crystal  symmetry  case  functional  remark  result  measured
HfAgInSn  #47  -  PBEsol  without LO-TO splitting  top zone-centre optical mode 173 1/cm  -
Mg5VO6  C2/m  -  r²SCAN+rVV10  -  atomic volume 9.4 Å³ per atom  -
Ti2VMoC4  #160  -  LDA  -  electronic density of states near the Fermi level (within about 0.2 eV) 0.465 states/eV per atom  -
V2TaSn  #63  -2.25% biaxial strain in the (001) plane  r²SCAN  -  atomic volume 15.8 Å³ per atom  -
Ta2PtPd  #65  +1% biaxial strain in the (001) plane  BEEF-vdW  doubtful  ΔE vs. the undeformed cell 4.406 meV atom⁻¹  -
Hf2GaC  #166  -  SevenNet-l3i5 (machine-learned potential)  -  compression modulus 127 GPa  -
Mg4Co  I4/m  -  SevenNet-l3i5 (machine-learned potential)  -  lowest q = 0 optical phonon frequency ν_opt (minus sign if imaginary) 141.7 1/cm  -
K2RbBiF6  #146  +2% biaxial strain in the (11-20) plane  r²SCAN  -  lowest q = 0 optical phonon frequency ν_opt (minus sign if imaginary) 77.79 1/cm; orientationally averaged electronic relative permittivity ε_r,∞ 2.092; orientationally averaged refractive index in the long-wavelength limit 1.446  -
tetragonal yttrium disilicide  -  -  r²SCAN  -  lowest q = 0 optical phonon frequency ν_opt (minus sign if imaginary) 109.1 1/cm  -
NbMoS4  Amm2  -  r²SCAN+D3(BJ)  -  mass per unit volume 4.689 g/cc; mean nearest-neighbour distance 2.419 angstrom; unit-cell edge length a 3.268 angstrom; lattice constant b 12.17 angstrom; c 5.646 angstrom; average distance from the Nb site to its 6 nearest neighbors 2.451 angstrom  -
Cd4SSe3  #6  -0.8% biaxial strain in the (001) plane  Stillinger-Weber (force field)  -  ΔE vs. the undeformed cell 1.194 meV atom⁻¹; mean in-plane stress σ_∥ (positive = tensile) -0.918 GPa  -
NbPd2P2  P-3m1  -  PBEsol  -  E_f -0.60 eV/atom  -
AlBiSe2  #15  -  PBEsol  -  atomic volume 24.7 Å³ per atom  -
MgScPt  #63  -4.5% biaxial strain in the (001) plane  PBEsol  -  lowest q = 0 optical phonon frequency ν_opt (minus sign if imaginary) 43.62 1/cm  -
Sr2MgNSb  #123  -  N12  -  atomic volume 23.4 Å³ per atom  -
MgAlSiN3  #4  -  vdW-DF-cx  -  orientationally averaged effective hole mass (harmonic average) 1.429 m_e  -
anti-Ruddlesden-Popper Ba4Bi2O  -  -  PBEsol+D3  -  E_f -1.63 eV/atom  -
Pt2AgCu3  #123  -  r²SCAN+D3(BJ)  -  atomic volume 13.5 Å³ per atom  -
Th3P4 (thorium(IV) phosphide)  #166  -  PBEsol  -  atomic volume 24.2 Å³ per atom  Th3P4 (I-43d): volume = 22.72 Å³/atom (diffraction)
tI16-B2CO  -  at 10 GPa  r²SCAN  -  volumetric change -3.131 %  -
TiVCo2As2  #115  -  PBEsol  -  lowest q = 0 optical phonon frequency ν_opt (minus sign if imaginary) 146.6 1/cm  -
CaO (calcium oxide)  -  +5.4% shear strain between [110] and [001]  HSE06+BSE  -  n at 589 nm including e–h interaction 2.058  unstrained CaO (NaCl type, Fm-3m): refractive index = 1.84 (average over various wavelengths)
Sr2Pb4Sb3As  Cm  -  r²SCAN  -  calculated direct gap E_g,dir 0.323 eV  -
TaMoW2  #10  -  PBEsol  -  electrical resistivity at 300 K 4.2 uOhm cm  -
ZnSnP2 (zinc tin phosphide)  #115  -  r²SCAN  -  unit-cell edge length a 4.002 angstrom; c 5.631 angstrom; mass per unit volume 4.529 g/cc; mean nearest-neighbour distance 2.412 angstrom; shortest bond length from Sn to its first coordination sphere 2.523 angstrom; longest Sn bond length in the first coordination shell 2.523 angstrom  ZnSnP2 (chalcopyrite, I-42d): density = 4.527 g/cm³ (X-ray)
CdHgZn4Se2Te4  #5  -  MACE-MPA-0 (machine-learned potential)  -  polycrystalline transverse sound velocity 1.768 km/s; Θ_D (elastic) 189.7 K  -
Ga3AlP3N  #38  -  PBEsol  -  Θ_D (elastic) 474.6 K  -
Ga2NSb  #26  at 8 GPa  r²SCAN  -  longest N bond length in the first coordination shell 2.023 angstrom; volumetric change -7.285 %  -
Ga3AlBP5  #160  -  PET-MAD-S 1.6 (machine-learned potential)  without LO-TO splitting  top zone-centre optical mode 702 1/cm  -
GaAl2Sb3  #157  -  r²SCAN  -  atomic volume 29.3 Å³ per atom  -
Cs2Cd2SSe2  #12  -  r²SCAN  -  lowest q = 0 optical phonon frequency ν_opt (minus sign if imaginary) 30.60 1/cm  -
LaCu2GaGe  #107  on the lattice of LaRh2GaGe  r²SCAN  -  mean nearest-neighbour distance 2.638 angstrom; average distance from the Cu site to its 4 nearest neighbors 2.481 angstrom  -